Calculated properties

[r2SCAN+rVV10] scandium gallium telluride Sc3GaTe6 (Cmc2_1, no. 36): formation energy = -1.1 eV per atom
[r²SCAN] YxLa1−xB6 (x = 0.25) (Pm-3m, no. 221), configurationally random alloy: formation energy = -0.6 eV per atom
[r2SCAN+rVV10] HgxPd1−xSe (x = 0.867) (F-43m, no. 216), configurationally random alloy: formation energy = -0.2 eV per atom
[r2SCAN+rVV10] In(TeO3)Cl (P21/c): formation energy = -1.5 eV per atom
[r²SCAN] Ti2GaC0.75N0.25 (P6_3/mmc, no. 194), configurationally random alloy: formation energy = -1.0 eV per atom
[r2SCAN+rVV10] 4Hb-Se2Ta: formation energy = -0.9 eV per atom
[r²SCAN] ZrIr0.5Mn0.5Ge (Pnma), random alloy: formation energy = -0.8 eV per atom
[r²SCAN] Mn4Si7 (P-4c2): formation energy = -0.2 eV per atom; vs measured: formation enthalpy -73.7 kcal/mol, or -0.291 eV/atom (tetragonal, 298 K)
[r²SCAN] Co2O5P (I4_1/amd, no. 141): formation energy = -1.8 eV per atom
[r²SCAN] ordered ZnTe0.2Se0.8 (I-4m2, no. 119): formation energy = -0.8 eV per atom
[r2SCAN+U] CaxLa1−xVO3 (x = 0.875) (Pnma, no. 62), configurationally random alloy: formation energy = -3.0 eV per atom
[r²SCAN] Cu2MgSiS4 (Pmn21): formation energy = -0.8 eV per atom
[r2SCAN+rVV10] CdxGe1−xSe (x = 0.636) (P6_3mc, no. 186), configurationally random alloy (remark: The cell didn't keep the structure that is given, since its atoms moved up to 2.4 Å from their sites, so its values are those of a distorted form): formation energy = -0.4 eV per atom
[r²SCAN] scandium ruthenium carbide ScRu3C (Pm-3m, no. 221): formation energy = -0.3 eV per atom
[r²SCAN] Cu2GeMgSe4 (I-42m, no. 121): formation energy = -0.6 eV per atom
[r²SCAN] CN2O2Y2 (P-3m1, no. 164): formation energy = -2.4 eV per atom
[r²SCAN] gadolinium niobium oxide Gd3NbO7 (C222_1, no. 20): formation energy = -3.6 eV per atom
[r²SCAN] FexV1−xPd3 (x = 0.5) (Pm-3m, no. 221), configurationally random alloy: formation energy = -0.2 eV per atom
[r2SCAN+U] Zn(VxAl1−x)2O4 (x = 0.625) (I4_1/a, no. 88), configurationally random alloy: formation energy = -2.6 eV per atom
[r2SCAN+rVV10] C22H24Er2O16 (P-1, no. 2): formation energy = -0.9 eV per atom
[r²SCAN] manganese gallium sulfide MnGa2S4 (I-4, no. 82): formation energy = -0.9 eV per atom
[r2SCAN+U+rVV10] rubidium thallium molybdenum bromide RbTl2MoBr8 (P2/m, no. 10): formation energy = -0.9 eV per atom
[r²SCAN] ZnGeAsP (I-42d, no. 122), configurationally random alloy: formation energy = -0.3 eV per atom
[r2SCAN+rVV10] (BixB1−x)2Te3 (x = 0.9665) (R-3m, no. 166), configurationally random alloy (remark: The cell didn't keep the structure that is given, since its atoms moved up to 1.2 Å from their sites, so its values are those of a distorted form): formation energy = -0.2 eV per atom
[r²SCAN] X2-O5SiY2: formation energy = -3.7 eV per atom; vs measured: formation enthalpy -2868 kJ/mol (high-temperature drop solution calorimetry)
[r2SCAN+rVV10] HfxZr1−xSe2 (x = 0.259) (P-3m1, no. 164), configurationally random alloy: formation energy = -1.6 eV per atom
[r²SCAN] Ca4Ir0.75Pd0.25O6 (R-3c, no. 167), configurationally random alloy: formation energy = -2.6 eV per atom
[r²SCAN] MgxZn1−xWO4 (x = 0.75) (P2/c, no. 13), configurationally random alloy: formation energy = -2.5 eV per atom
[r²SCAN] BaSi4O9 (P-6c2): formation energy = -3.1 eV per atom
[r2SCAN+rVV10] Ga0.622In0.378Sb (F-43m), random alloy: formation energy = -0.2 eV per atom
[r²SCAN] lanthanum tin oxide La2Sn2O7 (Fd-3m, no. 227): formation energy = -2.8 eV per atom; vs measured: formation enthalpy -3091 kJ/mol, or -2.912 eV/atom (drop solution calorimetry with the oxides' enthalpies)
[r2SCAN+U] (NixMg1−x)2V2O7 (x = 0.125) (P2_1/c, no. 14), configurationally random alloy: formation energy = -2.6 eV per atom